Sn$_{2}$ZrS$_{6}$ [No. 148], on the lattice of ZrSn2Se6 by rVV10 (remark: doubtful: the gap is so narrow that the bands may be crossed or inverted) → calculated minimum vertical band gap 0.246 eV
NbTlOBr$_{4}$ [No. 5], at 1 GPa by RS-DDH → calculated minimum vertical band gap 2.294 eV
ordered PtS$_{0.25}$Se$_{1.75}$ [No. 156] by BEEF-vdW (remark: doubtful: it relaxed to a cell whose proportions differ from the given one's by over 8%) → calculated minimum vertical band gap 0.741 eV
Bi$_{3}$Ni$_{2}$Fe$_{2}$Zr$_{4}$Sb [No. 5] by r²SCAN → calculated minimum vertical band gap 1.144 eV
ZnLiRbS$_{2}$ [No. 15], +3% biaxial strain in the (100) plane by r2SCAN+D4 → calculated minimum vertical band gap 3.099 eV
Sn$_{2}$GeSSe$_{5}$ [No. 156], +3.6% shear strain between [11-20] and [1-100] by HSE06+D3(BJ) → calculated minimum vertical band gap 0.975 eV, energy difference ΔE with respect to the unstrained lattice 3.799 meV/atom, shearing stress (τ) 1.462 GPa
zinc-blende MgSe, +3% biaxial strain in the (001) plane by r²SCAN → calculated minimum vertical band gap 3.124 eV [experiment: unstrained MgSe (zincblende, F-43m): band gap = 4.0 eV]
GaIrTiZn [No. 216], on the lattice of MgTiIrGa by r²SCAN → calculated minimum vertical band gap 0.665 eV
HfGeO$_{4}$ [No. 119], on the lattice of HfSnO4 by DD-PBE0 → calculated minimum vertical band gap 4.520 eV
ordered Rb$_{0.5}$Li$_{0.5}$Br [No. 71], at 3 GPa by HSE06 → calculated minimum vertical band gap 5.579 eV
2H-WSe$_{2}$, +4.5% shear strain between [11-20] and [0001] by v2-sregTM → calculated minimum vertical band gap 1.530 eV [experiment: unstrained WSe2 (P63/mmc): smallest direct gap = 1.62 eV (spectroscopic ellipsometry)]
MgHg3S4 [P-43m] by HSE06 → calculated minimum vertical band gap 1.328 eV
LiSO$_{3}$F [No. 12], +1.5% biaxial strain in the (001) plane by HSE06+D3(BJ) → calculated minimum vertical band gap 8.134 eV, energy difference ΔE with respect to the unstrained lattice 0.950 meV/atom, avg. in-plane stress (+ = tension) 0.805 GPa
Ta$_{2}$Ba$_{3}$O$_{8}$ [No. 166] by PBEsol → calculated minimum vertical band gap 4.576 eV
ordered Cs$_{2}$Si$_{0.5}$Ge$_{0.5}$S$_{3}$ [No. 8] by DD-r2SCANH → calculated minimum vertical band gap 5.010 eV
MgMoN2 [P63/mmc], +4.5% shear strain between [0001] and [11-20] by HSE06 → calculated minimum vertical band gap 2.380 eV